First-principles data

formula, space group, system, method, remark, result, measured
TaNi7, C2/m, -, PBEsol, -, calculated band gap 0.00 eV, -
Ba3CaS4, P4/mmm, -, PBEsol, doubtful, hole mass (harmonic mean over directions) 0.553 m_e, -
NaAuC2, P4/mmm, -, PET-MAD-S 1.6 (machine-learned potential), -, volume 18.0 Å³/atom, -
PdPtFeTe6, P312, -, HSE06, -, density of states within about 0.2 eV of the Fermi level 0.362 states/eV per atom; largest spin moment on one atom 0.013 μB, -
NiRuF6, P312, -1% axial strain in the [1-100] direction, r²SCAN, -, "density of states within about 0.2 eV of the Fermi level 0.621 states/eV per atom; spin polarisation near the Fermi level -100 %; largest spin moment on one atom 1.771 μB; energy relative to the unstrained cell 2.821 meV/atom; uniaxial stress, positive in tension -1.378 GPa", -
ZnPbTi4N2, P-6m2, +1.6% biaxial strain in the (0001) plane, LDA, -, "density of states within about 0.2 eV of the Fermi level 0.580 states/eV per atom; energy relative to the unstrained cell 6.070 meV/atom; mean in-plane stress, positive in tension 4.620 GPa", -
C12H6S6, C2/c, in the C12H6Se6 lattice, PBEsol+D3(BJ), doubtful, hole mass (harmonic mean over directions) 4.211 m_e, -
Mg2Pb2SbPAs2, P1, -, HSE06, -, calculated band gap 0.34 eV, -
NiPt, P2/m, +3% axial strain in the [001] direction, PBEsol, -, "density of states within about 0.4 eV of the Fermi level 1.487 states/eV per atom; spin polarisation near the Fermi level -42.37 %; largest spin moment on one atom 0.760 μB; energy relative to the unstrained cell 8.533 meV/atom; uniaxial stress, positive in tension 6.941 GPa", "unstrained Ni0.5Pt0.5 (alloy, Fm-3m): ordered moment = 0.28 μB (for Ni, magnetic diffuse neutron scattering)"
HfSnSe4, P-3m1, +2% biaxial strain in the (0001) plane, r²SCAN+D3(BJ), -, lowest optical phonon at the zone centre (negative if imaginary) 20.76 cm⁻¹, -
FeRh2Pt3, Cm, in the FeCo2Pt3 lattice, PBEsol, -, mean distance to the nearest neighbour 2.569 Å; mean distance from the Rh site to its 12 nearest neighbours 2.652 Å, -
K4Mg2SnSi, Amm2, -, HSE06, -, volume 37.1 Å³/atom, -
SrIrIn, Pnma, -, PBEsol, -, density of states within about 0.4 eV of the Fermi level 0.461 states/eV per atom, -
K2AlGaSe4, P1, -, r²SCAN-L, -, hole mass (harmonic mean over directions) 1.553 m_e, -
Co2Pt2Ni, Imm2, biaxially strained by -1.5% in the (001) plane, r²SCAN, -, density of states within about 0.2 eV of the Fermi level 0.897 states/eV per atom; spin polarisation near the Fermi level -67.65 %; largest spin moment on one atom 2.020 μB, -
TiSnZrS6, P-31c, -, HSE06, -, calculated band gap 1.11 eV, -
Au2In4Sn, I4mm, -, OFR2, -, density of states within about 0.2 eV of the Fermi level 0.439 states/eV per atom, -
Mg2ZnO3, I4/mmm, -, rigid-ion Morse (force field), -, volume 9.4 Å³/atom, -
PbZrN2, R-3m, -, PBEsol, -, volume 14.5 Å³/atom, -
ThRhAs, P-43m, -, r²SCAN, -, reflectance at 589 nm 51.33 %; refractive index at 589 nm 3.267; extinction coefficient at 589 nm 2.940; refractive index at 193 nm 1.274; extinction coefficient at 193 nm 2.282, -
Ga3B4N4P3, R3m, -, r²SCAN+rVV10, -, volume 11.3 Å³/atom, -
Ta7Cu6, R-3m, -, optB88-vdW, -, density of states within about 0.4 eV of the Fermi level 0.778 states/eV per atom, -
Mg2CdO3, P2/m, -, rSCAN, -, calculated smallest direct gap 2.304 eV, -
ZrNiGe4, P4/mmm, biaxially strained by -1% in the (001) plane, LDA, -, density of states within about 0.2 eV of the Fermi level 0.443 states/eV per atom, -